Computed values

LDA run on 3R-MoSe2 [R3m], sheet, 4 layers finished: cleavage energy Ecl = 0.32 J m⁻²
HSE06 run on CdZnSe2 [P3m1], P substituting for Se (next to 3 Cd and 1 Zn), 1 in 18 (remark: doubtful: the k-mesh, or the interpolation on it, may be too coarse) finished: calculated max. energy gap near EF = 1.120 eV [lab value: undoped CdZnSe2 (alloy, F-43m): band gap 2.1 eV (experimental value quoted from Adachi's 2009 compilation)]